Calculated properties

* M'-YTaO4 (P2/c): HSE06@PBE computed largest gap near EF 5.961 eV, computed energy of the lowest unoccupied state relative to the highest occupied state 5.961 eV; vs measured: optical gap = 5.1 eV (at an unstated temperature, from absorption and luminescence, on a powder)